| Crystal | Symmetry | System | Theory | Remark | Result | lab value |
|---|---|---|---|---|---|---|
| orthorhombic CaZrPd2Pb | Cmmm | - | revPBE | - | density of states within about 0.2 eV of the Fermi level 0.511 states/eV per atom | - |
| orthorhombic Ca2Rh3Co2B4 | Fmmm | - | GGA-PBE | - | largest spin moment on one atom 0.000 μB | - |
| monoclinic PtAgCu4 | Pm | +1% biaxial strain in the (001) plane | MACE-MPA-0 (machine-learned potential) | - | volume 14 Å³/atom | - |
| orthorhombic ordered Hf0.5Ti0.5Si | Cmmm | - | LDA | doubtful | mean Fermi velocity 4.132 10⁵ m/s | - |
| orthorhombic PdS2 | - | - | AM05 | - | density of states within about 0.4 eV of the Fermi level 0.176 states/eV per atom | - |
| cubic SrSnO3 | Pm-3m | on the lattice of SrRuO3 | GGA-PBEsol | - | Poisson's ratio (Hill average) 0.293; longitudinal speed of sound in a polycrystal 7.764 km/s; transverse speed of sound in a polycrystal 4.197 km/s; elastic Debye temperature 609.6 K | - |
| trigonal Ag5Pb2O6 | P-31m | -2.4% uniaxial strain along [0001] | vdW-DF-C09 | - | computed band gap 0.0 eV | unstrained Ag5Pb2O6 (P-31m): band gap 0 eV (a metal, no gap) |
| rock-salt SnTe | Fm-3m | - | GGA-PBE | - | volume 33 Å³/atom | volume 31.45 Å³/atom (diffraction) |
| rhombohedral Co3Ni2Si10 | R-3m | -2.4% biaxial strain in the (11-20) plane | GGA-PBE | - | lattice constant c 45.60 Å; density 5.058 g/cm³; mean distance to the nearest neighbour 2.264 Å; shortest distance from Co to its first shell of neighbours 2.227 Å; longest distance from Co to its first shell of neighbours 2.335 Å; strain normal to the (11-20) plane 1.862 % | - |
| NiAs-type CrSb | P6_3/mmc | started as P63/mmc | PW91 | - | computed band gap 0.0 eV | band gap 0 eV (metallic, no gap) |
| TiNbRu4Al2 | P4/mmm | +2% biaxial strain in the (001) plane | r²SCAN | - | density of states within about 0.2 eV of the Fermi level 0.609 states/eV per atom; energy relative to the unstrained cell 14.12 meV/atom; mean in-plane stress, positive in tension 8.020 GPa | - |
| orthorhombic TiSiO4 | Cmmm | - | PW91+U | - | bulk modulus 239 GPa | - |